DFT results

[HSE06] MgNbZn2 (space group Fm-3m): ΔH_f = 0.17 eV/atom
[r2SCAN+D3(BJ)+SOC] VReS3Se (space group P3m1), on the lattice of WReS3Se: highest spin magnetic moment among all atomic sites = 0.873 μ_B, maximum on-site orbital magnetic moment (absolute value) = 0.161 μ_B
[PBEsol] Cu6GaGe (space group P-6m2): minimum optical phonon frequency ω_min at the Γ point (imaginary modes negative) = 102.5 cm-1, phonon contribution to the basal-plane electrical resistivity at room temperature = 7.258 μΩ·cm, ρ_c (phonon-limited, 300 K) = 5.710 μΩ·cm, electron-phonon coupling strength λ = 0.299, mean free path of electrons at room temperature = 13.37 nm
[PET-OMAD-S (machine-learned potential)] Pb4MgSe5 (space group R-3m): volume = 26.7 A^3/atom
[HISS] LaGa6Si (space group P4/mmm), constrained to the LaGa6Al lattice: theoretical band gap = 0.00 eV
[vdW-DF] HfSn2S6 (space group R-3): elastic tensor component C13 = 7.99 GPa, elastic tensor component C33 = 20.63 GPa, elastic tensor component C44 = 5.88 GPa, Poisson's ratio (Voigt–Reuss–Hill average) = 0.252
[PBEsol] YNi4Sn (space group Cmmm): Debye temperature derived from elastic moduli = 389.1 K
[LDA] BaLaTe2 (space group R-3m): mean density of states in a window of roughly ±0.2 eV centred on E_F = 0.480 states/eV per atom, average Fermi velocity = 5.532 10⁵ m/s
[optB88-vdW] NaLiBeS2 (space group Ima2) (remark: doubtful): hole effective mass m_h* harmonically averaged over directions = 1.138 m_e
[LDA+SOC] CsCuC2 (space group P4/mmm), constrained to the RbCuC2 lattice: minimum optical phonon frequency ω_min at the Γ point (imaginary modes negative) = -33.25 cm-1
[PET-OMat-S (machine-learned potential)] Co2FeAl (space group P4/mmm): ΔH_f = -0.33 eV/atom; vs lab value: Co2FeAl (alloy, Pm-3m): formation enthalpy = -90 kJ/mol (298 K, high-temperature direct synthesis calorimetry)
[r2SCAN+D3(BJ)] Ga2AlBP4 (space group R3m), -1.5% (11-20) biaxial strain: theoretical band gap = 1.03 eV
[r2SCAN+D3(BJ)] ordered AsSbS1.5Se1.5 (space group R3m): effective mass of electrons = 0.30 m_e
[SevenNet-l3i5 (machine-learned potential)] In3Ga3AlSb7 (space group R3m) (remark: without LO-TO splitting): highest optical phonon frequency at Γ = 259 cm-1
[r2SCAN] Mg2Pb2SnS5 (space group R3m), -1.2% uniaxial strain parallel to [0001]: minimum optical phonon frequency ω_min at the Γ point (imaginary modes negative) = 34.82 cm-1
[PBEsol] ordered Ga0.875Al0.125N (space group P3m1) (remark: without LO-TO splitting): highest optical phonon frequency at Γ = 780 cm-1